DFT results

According to DFT (PBEsol), Ca6VSO7 [F-43m] has a density of 3.236 g/cm³, a mean distance to the nearest neighbour of 2.176 Å, a lattice constant a of 9.632 Å, a mean distance from O to its nearest neighbour of 2.048 Å and a mean distance from S to its nearest neighbour of 2.520 Å.
At the AM05 level, Hg replacing Cd (Hg_Cd) in a sheet of cadmium iodide (CdI2) (1 in 16) shows an electron affinity of 3.98 eV.
At the DFT (PBEsol) level, barium nickel zinc arsenide (BaNiZnAs2) [I-4m2, no. 119] shows a lattice constant a of 4.084 Å, a lattice constant c of 12.17 Å, a density of 6.726 g/cm³, a mean distance to the nearest neighbour of 2.625 Å and a shortest distance between two atoms of 2.443 Å.
At the rev-vdW-DF2 level, SiGeBi2Te6 [P31m, no. 157] shows a volume of 33.8 Å³ per atom.
At the r2SCAN+rVV10 level, Tl2SnF2Br2Cl2 [C2/m] shows a hole mass (harmonic mean over directions) of 0.731 m_e and an energy of mixing from Tl2SnF2Cl4 and Tl2SnF2Br4 in the C2/m structure of -1.792 meV/atom.
According to RS-DDH, Sn replacing Ir (Sn_Ir) in potassium lead iridium hydride (KPbIrH6) [P3m1, no. 156] (12.5% Sn) has a calculated widest gap near the Fermi level of 1.593 eV, a net spin moment of the cell of 1 μB and a largest spin moment on one atom of 0.099 μB.
According to HISS, strontium iridium germanide (SrIrGe2) [C2/c, no. 15] has a density of states within about 0.4 eV of the Fermi level of 0.356 states/eV per atom.
At the DFT (PBEsol) level, AlGa4N2P3 [R3m, no. 160] shows an elastic Debye temperature of 452.5 K.
At the DFT (r2SCAN) level, IrBiS [P213] shows a bulk modulus of 137 GPa.
At the DFT (PBEsol) level, a neutral missing Mg atom (v_Mg) (site 3 of 4) in Ca-Mg-Ag compound Ca3Mg7Ag4 [C2/m, no. 12] (42-atom cell) shows a density of states within about 0.4 eV of the Fermi level of 0.525 states/eV per atom.
At the PET-OMat-S (machine-learned potential) level, the (11-20) surface of Cu2AsCl [P3m1] (8.3 Å film) shows a surface energy of 0.03 J/m².
In the lab, AgInTe2 (I-42d) shows a band gap of 1.04 eV. According to DSH, silver indium telluride (AgInTe2) [I-42d, no. 122] has a calculated widest gap near the Fermi level of 1.238 eV and a calculated gap between filled and empty levels of 1.238 eV.